1. CuSnF6 (P-1): HSE06 cell volume per atom 14.4 Å³/atom [experiment: volume 13.44 Å³/atom (diffraction)]
2. Zn3Cd2HgTe6 (zinc cadmium mercury telluride) (P3m1): PET-MAD-S 1.6 (machine-learned potential) cell volume per atom 31.8 Å³/atom
3. MgZr3Pt2PdAl2 (Amm2): HSE06 cell volume per atom 18.0 Å³/atom
4. BaAsF (Cmcm), (001) biaxial strain, ε = -1%: SG4 cell volume per atom 22.8 Å³/atom
5. RbCd4P2As (R-3m): MACE-MPA-0 (machine-learned potential) cell volume per atom 26.7 Å³/atom
6. ordered AuIn0.5Al0.5SSe (C2): PBEsol cell volume per atom 23.8 Å³/atom
7. K2CdSnS4 (potassium cadmium tin sulfide) (C2): PBEsol cell volume per atom 28.0 Å³/atom
8. HfSnS4 (hafnium tin sulfide) (P3m1), [1-100] axis strained uniaxially by +4.5%: rev-vdW-DF2 cell volume per atom 23.2 Å³/atom